Computed values

We ran DFT (PBEsol) on Cr3TlB4 [Pmmm] and found that its calculated density is 8.651 g cm⁻³, its average nearest-neighbor distance is 2.011 Å, its cell parameter a is 2.913 Å, its b is 2.922 Å, its cell parameter along the c axis is 9.102 Å and its Tl-site bond length averaged over the 2 nearest neighbours is 2.764 Å.

We ran DFT (PBE) on the barium tungsten oxide BaW6O18 [P6mm] (+3% (0001) biaxial strain) and found that its computed bandgap is 0.00 eV.

We ran vdW-DF-cx on the manganese chloride MnCl2 [C2/m] (+1% uniaxial deformation along [100]) and found that its volume is 21.5 Å³ per atom.

Experiment gives TiO2 (P42/mnm) a shear modulus of 111.5 GPa (polycrystal, 298 K, density 4250 kg/m3, read from graph). Experiment gives TiO2 (tetragonal) a Young's modulus of 287 GPa (293 K, polycrystal average from single-crystal data). We ran DFT (r2SCAN) on the titanium oxide TiO2 [Fd-3m] and found that its VRH shear modulus G is 18.40 GPa and its VRH-averaged elastic modulus E is 51.96 GPa.

In experiments on unstrained CsCl (CsCl type, Pm-3m), the band gap is 8.3 eV (mostly low-temperature values). We ran GW (G₀W₀@LDA) on CsCl [Pm-3m] (-4.5% biaxial strain in the (110) plane, other dimensions held) and found that its computed E_g^dir is 7.381 eV.

We ran DFT (PBEsol) on the titanium tantalum niobium nitride TiTaNb2N4 [P3m1] (-3% (0001) biaxial strain) and found that its average DOS within approximately ±0.2 eV of the Fermi level is 0.223 states/eV per atom, its total energy per atom referenced to zero strain is 44.83 meV atom⁻¹ and its avg. in-plane stress (+ = tension) is -24.80 GPa.

We ran DFT (PBE) on ordered Ge0.25Si0.75 [P3m1] (-1.5% (0001) biaxial strain) and found that its wavenumber of the lowest-lying optical phonon at the Brillouin zone centre (negative if imaginary) is 86.24 cm-1.

We ran MACE-MPA-0 (machine-learned potential) on O8Si2SnTi [Pmmm] and found that its wavenumber of the lowest-lying optical phonon at the Brillouin zone centre (negative if imaginary) is -134.3 cm-1.

When N2OZr2 [P1] (-3% uniaxial deformation along [001]) is calculated with DFT (PBE), the volume is 12.8 Å³ per atom.

When ReS2Se2W [P3m1] is calculated with PET-OMat-S (machine-learned potential) (remark: doubtful: it includes the strain energy of another functional's geometry), the ΔE_f is -0.42 eV/atom.

As measured, CoSi (FeSi type, P213) has a formation enthalpy of -24 kcal/mol. We ran DFT (PBE) on CoSi [F-43m] and found that its ΔE_f is 0.47 eV/atom.

We ran revPBE on CCd2K4S2 [P4/mmm] (0.5 GPa) and found that its volume is 28.8 Å³ per atom.

When Ga3AlN2AsP [Cm] (+0.75% biaxial strain in the (010) plane) is calculated with vdW-DF-cx, the average DOS within approximately ±0.2 eV of the Fermi level is 0.089 states/eV per atom.

When the barium strontium niobium oxide BaSr2Nb3O9 [P4/mmm] is calculated with DFT (PBE) (remark: doubtful), the average DOS within approximately ±0.4 eV of the Fermi level is 0.234 states/eV per atom.

Measurements on unstrained SZn (F-43m) find a volume of 19.09 Å³/atom (diffraction). When zinc blende SZn [F-43m] (+0.8% uniaxial deformation along [111]) is calculated with WC, the volume is 19.3 Å³ per atom.

When GeSi5C6 [P3m1] (on the lattice of SnSi5C6) is calculated with optB86b-vdW, the CBM effective mass is 0.45 m0.

When the hafnium titanium nitride HfTi6N7 [I4/mmm] ((001) in-plane biaxial strain of +2%, no out-of-plane cell relaxation) is calculated with PET-OMat-S (machine-learned potential), the total energy per atom referenced to zero strain is 15.53 meV atom⁻¹ and the avg. in-plane stress (+ = tension) is 11.73 GPa.

When the titanium niobium oxide TiNbO4 [P21] is calculated with MACE-MPA-0 (machine-learned potential) (remark: without LO-TO splitting), the highest phonon wavenumber at q = 0 (without LO–TO splitting) is 546 cm-1.

We ran rigid-ion Morse (force field) on Ge2O8SiSn [P2/m] (shear strain of +2.25% between the [001] and [010] directions) and found that its total energy per atom referenced to zero strain is 2.132 meV atom⁻¹ and its shear stress σ_s is 3.128 GPa.

We ran vdW-DF-C09 on the indium gallium aluminum arsenide InGaAl5As7 [Cm] and found that its hole effective mass (harmonic mean over directions) is 0.188 m0.

We ran DFT (PBEsol) on the hafnium zirconium tungsten carbide Hf4ZrW3C8 [Cm] ((001) in-plane biaxial strain of +2.4%, no out-of-plane cell relaxation) (remark: doubtful) and found that its total energy per atom referenced to zero strain is 27.89 meV atom⁻¹.

When the hafnium oxide Hf3O [R-3c] is calculated with DFT (PBE), the ΔE_f is -1.32 eV/atom.

We ran DFT (PBEsol) on the iron indium oxide Fe2InO4 [R-3m] (+3% (0001) biaxial strain) and found that its relative change in the (0001) interplanar spacing is -3.026 %.

We ran DFT (PBE) on the potassium yttrium copper sulfide KY2CuS4 [Cmcm] (+1% (001) biaxial strain) (remark: doubtful: the differences between the cells may be largely numerical noise or rounding) and found that its CBM effective mass is 0.71 m0.

When the molybdenum platinum telluride MoPtTe4 [P-6m2] is calculated with LDA (VWN), the computed bandgap is 0.00 eV.

We ran DFT (PBEsol) on YLu3Ni4Sb4 [P-43m] (at 9 GPa) and found that its wavenumber of the lowest-lying optical phonon at the Brillouin zone centre (negative if imaginary) is 94.11 cm-1.

We ran DFT (r2SCAN) on FeCo2Ni [P4/mmm] (on the lattice of FePt2Ni) and found that its net spin moment is 1.95 Bohr magnetons per atom.

When the iridium manganese nitride Ir3MnN [Pm-3m] is calculated with PET-OMat-S (machine-learned potential) (remark: not the ground state), the volume is 13.6 Å³ per atom.

We ran DFT (PBEsol) on SrCeO3 [P3m1] (remark: doubtful) and found that its CBM effective mass is 8.49 m0.

When the scandium indium aluminum nitride Sc3InAlN5 [I4mm] (+2% (110) biaxial strain) is calculated with DFT (PBE), the CBM effective mass is 0.26 m0.

When FeCoCdPb [P4mm] is calculated with DFT (PBEsol), the ΔE_f is 0.52 eV/atom.

We ran DFT (PBEsol) on Hf3NbO8 [Amm2] (-3% uniaxial strain along [010], other dimensions held) and found that its uniaxial tensile stress (negative in compression) is -12.79 GPa.